Calculated properties

orthorhombic ordered Ge0.25Si0.75O2 in No. 71
functional: PBEsol
remark: without LO-TO splitting
top optical phonon: 904 cm-1

CdCl2 in R-3m
functional: PBE
calculated smallest direct gap: 3.664 eV
measured: band gap = 6.4 eV (single crystal, near-normal-incidence reflectance)

rhombohedral S3Sb2 in No. 166
functional: LDA
shear modulus (Hill average): 32.80 GPa
Young's modulus (Hill average): 80.96 GPa
elastic constant C11: 112.8 GPa
elastic constant C12: 31.37 GPa
elastic constant C13: 31.43 GPa
elastic constant C33: 61.37 GPa

Au2HgSiTe4 in I-42m
functional: PBE
remark: doubtful: it includes the strain energy of another functional's geometry
energy of formation: -0.08 eV/atom

rhombohedral GaP in No. 166
functional: GW (G₀W₀@PBE)
calculated band gap: 1.28 eV
measured: GaP (phase not stated): band gap = 2.2 eV (indirect (apparently), absorption edge, optical absorption)

rhombohedral AsBiCr2O6 in No. 146
functional: PET-OMat-S (machine-learned potential)
bulk modulus: 118 GPa

TiNbMoSi6 in P2
functional: r2SCAN
energy of formation: -0.50 eV/atom

orthorhombic ordered W0.25Mo0.75O2 in No. 65
functional: r2SCAN
density of states within about 0.4 eV of the Fermi level: 0.297 states/eV per atom